Computed values

According to DFT-r2SCAN, trisilver arsenide(0001) (No. 194) (9.6 Å film) has a D(E) averaged from about 0.2 eV below to about 0.2 eV above EF of 0.399 states/eV per atom.
At the DFT-PBE level, AgP2SbSe6 (C2) (remark: doubtful) shows an electron band mass of 0.65 mₑ.
At the rev-vdW-DF2 level, substitutional vanadium on the tungsten site in ordered W0.5Mo0.5Te2 (No. 164) (1 in 6) (remark: doubtful: the moment doesn't fit the electron count, so bands are partly filled on this k-mesh) shows a theoretical largest Eg near the Fermi energy of 0.439 eV and a theoretical HOMO-LUMO gap of 0.000 eV.
At the SevenNet-l3i5 (machine-learned potential) level, Hf5MnAs4 (No. 12) shows a Voigt–Reuss–Hill shear modulus of 47.02 GPa, a VRH Young's modulus of 125.4 GPa, an ω_max(Γ) of the simulation cell of 259.9 cm^-1, a polycrystalline Poisson's ratio ν (Hill average) of 0.334, an isotropic aggregate VP of 4.083 km s⁻¹ and a transverse acoustic velocity vT in polycrystalline form of 2.041 km s⁻¹.
According to AM05, substitutional gallium on the germanium site (GaGe) in ordered Ge0.5Si0.5O2 (No. 65) (1 in 4) has a theoretical largest Eg near the Fermi energy of 3.125 eV and a theoretical HOMO-LUMO gap of 0.000 eV.
According to DFT-r2SCAN, NaIn2(10-11) (No. 191) (13.8 Å film) has a work function Φ of 3.44 eV.
In experiments on NaCrSe2 (R-3m), the ordered moment is 2.36 μB (for Cr, powder neutron diffraction). According to PBEsol+U, NaCrSe2 (No. 166) has a highest spin magnetic moment among all atomic sites of 3.149 μ_B.
At the DFT-PBEsol level, a neutral selenium-on-tellurium antisite defect (SeTe) (site 3 of 3) in a sheet of BiSb3Se3Te3 (20-atom cell) (remark: doubtful) shows an EA of 4.65 eV.
According to DFT-PBEsol, substitutional lead on the lithium site (PbLi) in Nowotny–Juza lithium zinc phosphide (1 in 16) has an energy of substitution of 4.66 eV.
At the DFT-PBEsol level, a neutral vacancy on the hafnium sublattice (VHf) in ZrSi2-type hafnium digermanide (30-atom cell, Ge-rich) shows an energy of formation of 0.72 eV.
At the DFT-PBE level, yttrium monoaluminate(11-20) (No. 167) (5.3 Å film) (remark: doubtful: it includes the strain energy of another functional's geometry) shows a surface formation energy of 1.18 J m⁻².
At the r²SCAN+SOC level, substitutional gallium on the zinc site (GaZn) in Hg3Zn3Se3Te2S (No. 157) (1 in 9) (remark: doubtful: it includes the strain energy of another functional's geometry) shows an energy of substitution of 1.06 eV.
At the PBE+D3(BJ) level, substitutional selenium on the chlorine site (SeCl) (site 6 of 6) in ordered IrCl1.5Br1.5 (No. 6) (1 in 12) shows a net μ_spin per cell of 1 μ_B and a highest spin magnetic moment among all atomic sites of 0.289 μ_B.
At the DFT (LDA) level, MnNiAs2O6 (R3m) shows a formation energy per atom of -1.36 eV per atom.
At the DFT-PBEsol level, a neutral vacancy on the calcium sublattice (VCa) in CaMnSi (No. 129) (24-atom cell, from the pure elements) shows an energy of formation of 2.62 eV.
At the PET-MAD-S 1.6+D3(BJ) (machine-learned potential) level, Ga3AlN2P2(010) (No. 8) (3.5 Å film) shows a surface formation energy of 0.81 J m⁻².
At the PET-OMat-S (machine-learned potential) level, InAl2Sb3 (No. 119) shows a formation energy per atom of -0.12 eV per atom.
At the DFT-PBEsol level, TiTaC2 (No. 166) shows a formation energy per atom of -0.86 eV per atom.
At the DFT-PBEsol level, Sn substituting for Al (site 3 of 3) in Al3GaO6 (R3) (1 in 12) shows an energy of substitution of 6.52 eV.
In experiments on GaP0.4As0.6 (alloy, F-43m), the band gap is 1.91 eV (300 K). According to PBE0@PBE, ordered GaP0.4As0.6 (No. 8) has a theoretical largest Eg near the Fermi energy of 2.426 eV and a theoretical HOMO-LUMO gap of 2.426 eV.
According to DFT-r2SCAN, a neutral Ge-on-Sn antisite (next to 2 Ge and 2 Sn) in GeSn3 (P2/m) (32-atom cell) has a D(E) averaged from about 0.4 eV below to about 0.4 eV above EF of 0.091 states/eV per atom.
According to DFT-PBEsol, LaGaSb2(110) (No. 20) (12.8 Å film) has a surface formation energy of 0.97 J m⁻².
According to HSE06@PBE, silicon(IV) selenide(110) (No. 122) (10.6 Å film) has an E_vac − E_VBM of 6.83 eV.
At the DFT-PBE level, CoNiGeSi(110) (No. 25) (4.4 Å film) shows a work function Φ of 4.78 eV.
At the PET-OMAD-S (machine-learned potential) level, hcp scandium(0001) (7.6 Å film) shows a surface formation energy of 1.17 J m⁻².
According to DFT-PBEsol, the (11-20) surface of SnCdTe2 (R-3m) (6.5 Å film) has a surface formation energy of 0.45 J m⁻².
According to r²SCAN+D3(BJ), chalcopyrite zinc germanium diphosphide(110) (9.7 Å film) (remark: doubtful: it includes the strain energy of another functional's geometry) has a surface formation energy of 1.05 J m⁻².
According to DFT-PBEsol, BaSrZrTiO6 (I-4) has an electron band mass of 0.66 mₑ.
At the DFT-PBE level, scandium sesquioxide(0001) (No. 167) (4.8 Å film) shows a surface formation energy of 1.39 J m⁻².
According to DFT-r2SCAN, a neutral vacancy on the hafnium sublattice (VHf) in Ti3HfCN3 (No. 123) (32-atom cell) has a D(E) averaged from about 0.4 eV below to about 0.4 eV above EF of 0.317 states/eV per atom.
According to DFT-r2SCAN, the (100) surface of BaMnGe (P4/nmm) (9.9 Å film) (remark: doubtful: this method may have relaxed the cell to another structure than the given one) has a D(E) averaged from about 0.2 eV below to about 0.2 eV above EF of 0.560 states/eV per atom, a spin polarisation of the electronic states near the Fermi level of 1.89 % and a highest spin magnetic moment among all atomic sites of 2.669 μ_B.
At the PW91 level, In2SbBi(11-20) (No. 160) (7.2 Å film) shows an E_vac − E_VBM of 4.27 eV.